V₂Hf₂SiGe [I4mm] by GAM -> calculated energy gap 0.00 eV
Cu₂Rh₅Mn [I4/mmm], +0.8% biaxial strain in the (100) plane by HSEsol -> calculated energy gap 0.00 eV
Mn3Ni [P-4m2], on the lattice of Mn3Rh by PBEsol -> calculated energy gap 0.00 eV
epsilon-MoO₃, +1.5% uniaxial strain along [100] by M08-SO -> calculated energy gap 6.69 eV; vs expt.: unstrained MoO3 (orthorhombic layered, Pnma): band gap 3.0 eV
La₅As₄Bi [I4/mmm], -3% uniaxial strain along [110] by revTPSS -> calculated energy gap 0.00 eV
SnMg₂S₄ [I-42m], +2.4% biaxial strain in the (100) plane by r2SCAN -> calculated energy gap 2.94 eV; vs expt.: unstrained SnMg2S4 (orthorhombic, Pnma): band gap 2.05 eV (approximate)
Ga₃LiCa [I-4m2], -4.5% uniaxial strain along [100] by OFR2 -> calculated energy gap 0.00 eV
Al₃Pd₂Gd [P6/mmm] by HSE06 -> calculated energy gap 0.00 eV
Be₄Mg₂Se₃Te₃ [P3m1] by rSCAN -> calculated energy gap 1.59 eV
Mg2SnSi2O8 [C2/m], on the lattice of Mg2SnGe2O8 by B3LYP -> calculated energy gap 5.20 eV
Al4SnSiSe2 [I-4] by HSE06 -> calculated energy gap 1.50 eV
AlSbSSe₃ [P1] by PBEsol -> calculated energy gap 0.87 eV
Ag₂BaSbSi [I4mm], on the lattice of BaAg2GeSi by HSE06 -> calculated energy gap 0.00 eV
CO₂ [P4₂/mnm], at 6 GPa by r²SCAN+D3(BJ) -> calculated energy gap 7.30 eV
Mn3NP [Cmcm], spins alternating (100) planes by HSE06 -> calculated energy gap 0.00 eV
BiAc₂Li₄Cs₂Sb₃ [Cm] by r²SCAN+D3(BJ)-ATM -> calculated energy gap 1.05 eV
PbY₃B [Pm-3m] by r2SCAN -> calculated energy gap 0.00 eV
B1 RbF, +2% uniaxial strain along [001] by GW (G0W0 from PBE) -> calculated energy gap 9.00 eV; vs expt.: unstrained RbF (rock salt, Fm-3m): band gap 10.3 eV (mostly low-temperature values)
MoCrNb₄B₄ [P4/m], on the lattice of Nb4CrCuB4 by HSE06 -> calculated energy gap 0.00 eV
rutile SnO2 [P42/mnm] by HSEsol -> calculated energy gap 2.78 eV; vs expt.: band gap 3.7 eV (n-type)
rhombohedral MoS₂, +4.5% shear strain between [11-20] and [0001] by r²SCAN+D3(BJ) -> calculated energy gap 0.99 eV
ScIn2Ga2N5 [Immm] by WC -> calculated energy gap 0.89 eV
BiRhSe [P2₁3], at 1.5 GPa by r2SCAN -> calculated energy gap 0.44 eV
Pb₂RuCaO₆ [R-3], +3% uniaxial strain along [1-100] by HSE06 -> calculated energy gap 0.00 eV